DFT results

When LiYOS [P4/nmm, no. 129] is calculated with DFT-r2SCAN, the mean electron mass is 0.46 electron masses.
When BiSb₃Se₆ [Pm, no. 6] is calculated with PET-OMAD-S+D3(BJ) (machine-learned potential), the lowest optical phonon at the zone centre (negative if imaginary) is 49.93 cm⁻¹.
We ran RPA@r2SCAN on Mo2WAl [P4/mmm] and found that its energy of formation is 0.0 eV per atom.
We ran DFT-PBEsol on Pd₂B [Pnnm, no. 58] (-3.6% isotropic strain within the (100) plane) and found that its lowest optical phonon at the zone centre (negative if imaginary) is 95.55 cm⁻¹.
We ran r2SCAN+D3(BJ) on InSiTe₃ [P3̄1m, no. 162] (uniaxial strain ∥ [11̄00]: -2.4%) and found that its calculated smallest direct gap is 0.913 eV.
When CaYC₄ [Cmmm, no. 65] (uniaxial strain ∥ [001]: +2%) is calculated with DFT-PBEsol, the lowest optical phonon at the zone centre (negative if imaginary) is 92.88 cm⁻¹.
We ran DFT (LDA) on 1T-hafnium(IV) sulfide and found that its calculated smallest direct gap is 1.722 eV.
When Co2C [Pnnm] is calculated with DFT-PBEsol, the lowest optical phonon at the zone centre (negative if imaginary) is 145.8 cm⁻¹.
When PbSnO₃ (lead metastannate) [Cmcm, no. 63] is calculated with HISS, the volume is 14 Å³ per atom. Experimentally, PbSnO3 (Fd-3m) has a volume of 15.39 Å³/atom (diffraction).
We ran SCAN+rVV10 on TaInSe2 [P-6m2] and found that its volume is 23 Å³ per atom.
We ran DFT-PBEsol on CuRhS2 [R-3m] and found that its energy of formation is -0.4 eV per atom.
When InGaAs2 [R3m] is calculated with DFT-PBEsol, the volume is 25 Å³ per atom.
We ran DFT-PBEsol on In₃AlSb₄ [Pm, no. 6] and found that its lowest optical phonon at the zone centre (negative if imaginary) is 29.16 cm⁻¹.
We ran DFT-r2SCAN on CoNiGe₄ [R3̄m, no. 166] (at a pressure of 2.5 GPa) and found that its volume is 15 Å³ per atom.
We ran rVV10 on Hf2ZrSSe5 [P3m1] and found that its lowest optical phonon at the zone centre (negative if imaginary) is 18.92 cm⁻¹.
We ran DFT (LDA) on Cs₃Au₂Br [Immm, no. 71] and found that its lowest optical phonon at the zone centre (negative if imaginary) is 23.61 cm⁻¹.
When W₃Mo₃Rh₂ [P4̄m2, no. 115] is calculated with SOGGA, the energy of formation is 0.1 eV per atom.
We ran DFT-r2SCAN on MgYAu₄ [F4̄3m, no. 216] and found that its energy of formation is -0.5 eV per atom.
We ran DFT-PBEsol on Ir₂Co₄AlGa₅ [I4/mmm, no. 139] and found that its bulk modulus is 213 GPa.
When Be₂Hg₂ZnS₅ [I4̄m2, no. 119] (uniaxial strain ∥ [110]: -3.6%) is calculated with DD-PBE0, the calculated smallest direct gap is 1.957 eV.
We ran optB88-vdW on TaNb₆Pd [Pm3̄, no. 200] and found that its volume is 18 Å³ per atom.
When YNi2GeP [I4mm] is calculated with DFT-PBEsol, the volume is 15 Å³ per atom.
We ran OFR2 on Al6PAs5 [C222] (-1.5% biaxial strain in the (001) plane) and found that its calculated band gap is 1.4 eV.
We ran HSE12s on Pt₂CuB [P3̄m1, no. 164] (remark: doubtful: it relaxed to a cell whose proportions differ from the given one's by over 8%) and found that its volume is 13 Å³ per atom.